At the DFT (LDA) level, Ti2PdCu (Pmm2) shows a theoretical band gap of 0.0 eV. According to DFT-PBE, AuScTe2 (R3m) (remark: without LO-TO splitting) has a top optical phonon of 261 cm⁻¹. According to DFT (LDA), Zr4PtZn (No. 12) has a lattice constant a of 11.14 Å, a lattice constant b of 3.295 Å, a lattice constant c of 6.477 Å, a density of 9.110 g/cm³, a mean distance to the nearest neighbour of 2.838 Å and a β of the conventional cell of 106.5 °. At the PW91 level, L21 ScCu2In shows a density of states within about 0.2 eV of the Fermi level of 0.382 states/eV per atom and a mean Fermi velocity of 6.029 10⁵ m/s. According to DFT-r2SCAN, Cr2AlB2 (No. 65) has a density of states within about 0.2 eV of the Fermi level of 0.514 states/eV per atom. According to DFT-PBE, Si5C3Ge2 (No. 44) (1.5 GPa) has a volume of 15 Å³ per atom. According to DFT-r2SCAN, In2Al4NP5 (No. 8) (under uniaxial strain of +1.5% in the [100] direction, other dimensions fixed) has a mean distance to the nearest neighbour of 2.262 Å, a shortest distance from In to its first shell of neighbours of 2.250 Å and a longest distance from In to its first shell of neighbours of 2.554 Å. According to GW (G₀W₀@PBE), ilmenite-type ZnSiO3 (No. 148) has a theoretical band gap of 6.2 eV. At the SCAN level, Hf3SSe5 (No. 146) ((0001) plane strained biaxially by -1%) shows a hole mass (harmonic mean over directions) of 0.279 m_e. At the PET-MAD-S 1.6 (machine-learned potential) level, Ga2AlSb3 (I-4m2) shows an elastic constant C44 of 35.96 GPa, a Poisson's ratio (Hill average) of 0.266, a Vickers hardness (empirical estimate) of 4.149 GPa, a longitudinal speed of sound in a polycrystal of 4.130 km/s, a transverse speed of sound in a polycrystal of 2.332 km/s and an elastic Debye temperature of 251.0 K. According to DFT-PBE, Pb2SnTiO6 (No. 99) (ε_[110] = +1.2%, uniaxial) has a mean electron mass of 0.54 electron masses. At the DFT-PBEsol level, a nanosheet of Hf2ZrSnS8 (in the Hf2TiSnS8 lattice) shows a theoretical smallest direct gap of 0.979 eV. At the PBE+D3(BJ) level, Mo3ReS5Se3 (No. 156) ((0001) plane strained biaxially by +1.6%) shows a theoretical band gap of 0.0 eV. At the DFT-PBEsol level, BaFe2S4 (No. 182) shows a volume of 24 Å³ per atom. According to SevenNet-0 (machine-learned potential), ordered Hf0.5Zr0.5O2 (No. 115) ((001) plane strained biaxially by +0.5%) has a lowest optical phonon at the zone centre (negative if imaginary) of 21.68 cm⁻¹. According to LDA (VWN), CoAl (No. 166) ((0001) plane strained biaxially by +1%) has a net moment of 0.2 μB per atom. At the DFT-PBEsol level, NbZrCN (No. 123) (4 GPa) shows a volume of 11 Å³ per atom. According to DFT-PBEsol, ordered Hf0.25Ti0.75O2 (No. 13) (P2/c ordering, 50% unlike pairs) has an energy relative to the C222 order of 1.571 meV/atom. According to DFT-PBE, ordered InP0.25As0.75 (No. 65) has a lattice constant a of 8.095 Å, a lattice constant b of 11.42 Å, a lattice constant c of 4.006 Å, a density of 6.414 g/cm³ and a mean distance to the nearest neighbour of 2.824 Å. According to PET-OMat-S (machine-learned potential), Cu3AsSe4 (I-42m) (+2% biaxial strain in the (001) plane) has a volume of 22 Å³ per atom. At the DFT-PBEsol level, VMoN2 (No. 156) (P3m1 ordering, 19% unlike pairs) shows an energy of formation of -1.0 eV per atom. According to DFT-PBE, TlInClBr (No. 99) has a lattice constant a of 3.970 Å, a lattice constant c of 8.018 Å, a density of 5.709 g/cm³, a mean distance to the nearest neighbour of 3.274 Å, a shortest distance from Cl to its first shell of neighbours of 3.234 Å and a longest distance from Cl to its first shell of neighbours of 4.017 Å. According to DFT-PBE, CsHgMoS4 (No. 216) has a density of states within about 0.2 eV of the Fermi level of 0.607 states/eV per atom. According to vdW-DF-cx, wurtzite MgS (No. 186) (remark: without LO-TO splitting) has a top optical phonon of 337 cm⁻¹. As measured, MgS (Fm-3m) has a highest zone-centre phonon of 240 cm⁻¹ (infrared spectroscopy).